{"compound": "MgHg2Zn2Se5", "space_group": "I-4m2", "method": "DFT (r2SCAN)", "average volume per atom [Å³/atom]": 26}
{"compound": "Hf4NbC5", "space_group": "C2/m", "system": "Zr substituting for Hf (site 1 of 2), 1 in 12", "method": "DFT-PBEsol", "density of states N(E) averaged over approximately E_F ± 0.4 eV [states/eV per atom]": 0.218}
{"compound": "gold", "space_group": "Im-3m", "method": "OFR2", "density of states N(E) averaged over approximately E_F ± 0.2 eV [states/eV per atom]": 0.283, "average electron speed at the Fermi level [10⁵ m/s]": 13.99}
{"compound": "scandium(III) telluride", "space_group": "R-3", "system": "(11-20) facet, 3.5 Å thick", "method": "DFT (r2SCAN)", "calculated direct band gap [eV]": 1.082}
{"compound": "Sr5SSe4", "space_group": "I4/mmm", "method": "r2SCAN+SOC", "ΔE_f [eV atom⁻¹]": -2.4}
{"compound": "Hf2Zr2S3Se5", "space_group": "P1", "system": "neutral Zr self-interstitial, 48-atom cell, chemical potentials of the pure elements", "method": "DFT (LDA)", "remark": "doubtful: it includes the strain energy of another functional's geometry", "ΔE_f [eV]": -2.4}
{"compound": "V5Ru2Fe", "space_group": "I4/mmm", "system": "(100) facet, 6.2 Å thick", "method": "hybrid DFT (HSE06)", "work function φ [eV]": 4.8}
{"compound": "LaYSc2Cu4O8", "space_group": "C2/m", "method": "MACE-MPA-0 (machine-learned potential)", "S-wave velocity of the polycrystalline material [km/s]": 2.683, "Θ_D (elastic) [K]": 363.5}
{"compound": "Na4Ag2PSb", "space_group": "Amm2", "system": "substitutional Si on the Sb site, on 1 of 4 sublattice sites", "method": "hybrid DFT (HSE06)", "calculated E_LUMO − E_HOMO [eV]": 0.157, "total magnetic moment per cell [μ_B]": 1, "maximum site-projected spin moment [μ_B]": 0.170}
{"compound": "In8P7Sb", "space_group": "R3m", "system": "neutral In vacancy (site 1 of 8), 48-atom cell, from the pure elements", "method": "r2SCAN+D3(BJ)-ATM", "ΔE_f [eV]": 4.5}
{"compound": "Sr2Pb", "space_group": "Pnma", "method": "DFT (r2SCAN)", "average volume per atom [Å³/atom]": 39, "experiment": "volume 38.47 Å³/atom (diffraction)"}
{"compound": "Hf2S3Se", "space_group": "P3m1", "system": "substitutional vanadium on the Hf site (site 4 of 4), on 1 of 12 sublattice sites", "method": "r2SCAN+D3(BJ)", "remark": "doubtful: the moment doesn't fit the electron count, so bands are partly filled on this k-mesh", "total magnetic moment per cell [μ_B]": 1.268, "maximum site-projected spin moment [μ_B]": 1.433}